DFT results

| compound | space group | system | method | remark | result | experimental value |
|---|---|---|---|---|---|---|
| Hg4SSe2Te | Cm, No. 8 | in the Pb4SSe2Te lattice | r2SCAN+rVV10 | - | average DOS within approximately ±0.2 eV of the Fermi level 0.149 states/eV per atom | - |
| ilmenite ZnSnO3 | - | +0.5% (0001) biaxial strain | GGA-PBEsol | without LO-TO splitting | top zone-centre optical mode 600 1/cm | - |
| HfNb2TiC4 | R3m, No. 160 | - | LAK | - | average DOS within approximately ±0.2 eV of the Fermi level 0.270 states/eV per atom | - |
| Sn3N4 | I-43d, No. 220 | - | r²SCAN | - | mass per unit volume 6.558 g cm⁻³; nearest-neighbor distance averaged over all atoms 2.054 Å; unit-cell edge length a 7.474 Å; closest interatomic contact involving tin 2.054 Å | Sn3N4 (γ, spinel, Fd-3m): density 7.42 g/cm³ |
| Zr2N2ClBr | Pmm2, No. 25 | -0.8% (001) biaxial strain | r²SCAN | - | calculated bandgap 2.34 eV | - |
| ZrNi4Pd | F-43m, No. 216 | - | GGA-PBEsol | - | atomic volume 12.5 Å^3/atom | - |
| ordered In0.5Al0.5O | R-3m, No. 166 | - | PET-OMAD-S (machine-learned potential) | - | atomic volume 11.7 Å^3/atom | - |
| Ag3In4 | I4/mmm, No. 139 | - | MACE-MPA-0 (machine-learned potential) | - | bulk elastic modulus 42 GPa | - |
| Heusler MnFe2Ge | - | - | AM05 | not the ground state | average DOS within approximately ±0.2 eV of the Fermi level 1.052 states/eV per atom; mean Fermi velocity ⟨v_F⟩ 1.397 10⁵ m/s; DOS spin polarization near E_F 91.88 %; largest on-site spin moment 2.656 Bohr magnetons | - |
| NbSn3S4Se4 | Pm, No. 6 | - | LDA | - | average DOS within approximately ±0.4 eV of the Fermi level 0.334 states/eV per atom | - |
| monoclinic WO3 | P21/c | -1% uniaxial strain along [010] | GGA-PBEsol | doubtful | electron band mass 0.40 m_0 | unstrained WO3 (P21/c): electron mass 0.9 m_e (298 K, approximate value) |
| GaScIn2N4 | Cm, No. 8 | - | r²SCAN | - | orientationally averaged effective hole mass (harmonic average) 0.530 m_0 | - |
| MgCdSnGeO6 | R3, No. 146 | +3% (0001) biaxial strain | PET-OMat-S (machine-learned potential) | - | atomic volume 11.8 Å^3/atom | - |
| Sn4S5Se3 | Cm | - | PET-OMat-S (machine-learned potential) | - | atomic volume 25.6 Å^3/atom | - |
| ordered In0.5Ga0.5Se | R3m, No. 160 | - | MACE-MPA-0+D3(BJ) (machine-learned potential) | - | atomic volume 27.1 Å^3/atom | - |
| VCo2NiSi8 | P4/mmm | at 4 GPa | LDA | - | atomic volume 12.9 Å^3/atom | - |
| Sn3S2Se | P-3m1, No. 164 | - | GGA-PBE | - | atomic volume 25.9 Å^3/atom | - |
| Mg8Se2Te3S3 | Pm, No. 6 | - | GGA-PBE | doubtful | orientationally averaged effective hole mass (harmonic average) 0.607 m_0 | - |
| YAlO3 | R32, No. 155 | - | PBE0 | - | calculated bandgap 6.55 eV | - |
| Zn3S2Se | P3m1 | -2.4% biaxial strain in the (11-20) plane | Stillinger-Weber (force field) | - | atomic volume 20.4 Å^3/atom | - |
| ordered Ga0.5Al0.5As | P3m1, No. 156 | - | LDA | - | relative total energy (Cm phase taken as zero) 0.35 meV/atom | - |
| GeSi3C4 | Pmm2 | -3% biaxial strain in the (001) plane | rev-vdW-DF2 | - | atomic volume 10.7 Å^3/atom | - |
| alpha-cristobalite-like CO2 | P4_12_12, No. 92 | - | GGA-PBE | - | bulk elastic modulus 127 GPa | CO2 (Pa-3): bulk modulus 8 GPa (from measured speeds of sound) |
| ordered Ge0.25Si0.75O2 | Cmmm, No. 65 | - | GGA-PBE | - | atomic volume 8.4 Å^3/atom | - |